DFT results

At the r²SCAN level, the (10-1) surface of BaGa2As2 [P21/c] shows a surface energy of 0.50 J/m².

At the r²SCAN level, the (110) surface of CdBeSe2 [Pna21] shows a surface energy of 0.38 J/m².

As measured, Al0.2Ga0.8N (alloy, P63mc) has an optical gap of 3.88 eV (film, 298 K, n-type, on sapphire, transmission cut-off near 320 nm, optical transmission). According to HSE, tetragonal AlGa₄N₅ [#119] has a calculated direct band gap of 3.41 eV.

Experimentally, Mn3P2O8 (phase not stated) has a formation enthalpy of -3116.7 kJ/mol, or -2.4848 eV/atom (298 K, crystalline). According to r²SCAN+rVV10, monoclinic Mn₃P₂O₈ [#14] has a formation energy per atom of -2.35 eV per atom.

At the r²SCAN level, FeTh5Se4 [C2/m] (no spin) shows a formation energy per atom of -1.39 eV per atom.

At the r²SCAN+rVV10 level, orthorhombic Pd₄Gd₃Si₄ [#71] (remark: the magnetic order is undecided) shows a net magnetization of 0.68 μB per atom.

At the r²SCAN+rVV10 level, Cd4OS3 [Pmn21] shows a cell volume per atom of 22.4 A^3/atom.

According to r²SCAN+rVV10, a neutral silver vacancy in tetragonal HgAg₂GeTe₄ [#82] (μ_Ag at the Ag-rich limit) has a ΔEf of 0.14 eV.

At the r²SCAN0 level, orthorhombic ZrSrO₃ [#62] shows a calculated energy band gap of 6.51 eV.

According to r²SCAN, a (202̄1) slab of hexagonal ZnNiTb [#189] (spin-unpolarized) has a surface energy of 1.33 J/m².

According to r²SCAN, cubic Pd₂ScCa [#225] has a formation energy per atom of -0.73 eV per atom.

At the the study of doping limits (r²SCAN, against HSE06's band edges) level, corundum-type Mg4Ta2O9 [P-3c1] shows a p-type doping limit above the VBM of 1.68 eV.

According to rev-vdW-DF2, trigonal BiSb₂Te₃ [#164] has a formation energy per atom of -0.10 eV per atom.

At the r²SCAN+rVV10 level, tetragonal ZnCs₃Br₅ [#140] shows a self-trapped hole (STH) level above Ev of 1.94 eV and a self-trapping energy of the hole polaron of 0.61 eV.

At the r²SCAN+rVV10 level, tetragonal NbNdNaKO₅ [#129] shows a shear modulus of elasticity of 41 GPa and an elastic modulus (E) of 106 GPa.

At the HSE06 with spin-orbit coupling level, rhombohedral Al₂CdO₄ [#148] shows a calculated energy band gap of 4.49 eV.

At the HSE level, AgAl3As2Te2 [P-4m2] shows a calculated direct band gap of 1.67 eV, a ρ of 4.63 g/cm³ and an energy above the lowest-energy combination of other phases of 33 meV per atom.

According to GGA-PBEsol, B2 ZnSc [#221] has a net magnetization of 0.00 μB per atom.

According to a hybrid's calculation of manganese's light (HSE06 ΔSCF on r²SCAN+U's structure, scaled to measurement), orthorhombic Ca₄NF₅ [#71] has a Mn²⁺ emission energy of 1.793 eV.

At the the study of a defect (r²SCAN+rVV10, against HSE06's band edges) level, lithium substituting for cadmium in rhombohedral Cd₅SeS₄ [#160] shows a formation energy of the defect with the Fermi level at mid-gap, under growth conditions that favour it of 0.29 eV.

At the r²SCAN level, orthorhombic IrLa₂O₆ [#19] shows a max. atomic moment of 1.10 μ_B, a magnetisation μ0M of 0.00 T and a ferromagnetic stabilization energy relative to the lowest competing magnetic order of -23 meV per magnetic atom.

According to r²SCAN, from the Fermi surface, hexagonal Cu₂Th [#191] has an average plasma frequency of 4.83 eV.

According to r²SCAN, cubic Sn₂Ni₂₁B₆ [#225] has a formation energy per atom of -0.26 eV per atom.

According to r²SCAN, the (111) surface of Pr3CoC4 [C2/m] (no spin) has a surface energy of 0.97 J/m².

According to r²SCAN, orthorhombic InDy₂Te [#63] has a formation energy per atom of -1.12 eV per atom.

At the r²SCAN level, monoclinic CdMg₂Se₃ [#15] shows a high-frequency dielectric constant ε∞ (r2SCAN) of 6.89.

According to GGA-PBEsol, cubic ZnCo₂Si [#225] has a shear modulus of elasticity of 85 GPa and an elastic modulus (E) of 227 GPa.

According to r²SCAN, orthorhombic Ta₃ScC₄ [#65] has a shear modulus of elasticity of 222 GPa and an elastic modulus (E) of 533 GPa.

According to r²SCAN, a (110) slab of orthorhombic Ni₂NbB₂ [#59] has a surface energy of 2.30 J/m².

According to r²SCAN, monoclinic AcCs₃F₆ [#14] has a ρ of 4.66 g/cm³, an energy above the lowest-energy combination of other phases of 50 meV per atom and a cohesive energy (E_coh) of 4.59 eV per atom.

At the r²SCAN level, tetragonal Fe₄₇MgGe₁₆ [#139] shows a magnetic moment increase Δμ/μ under 1% tensile volumetric strain of 0.60 %.

According to r²SCAN, a (021) slab of monoclinic YRb₃O₃ [#12] has a surface energy of 0.32 J/m².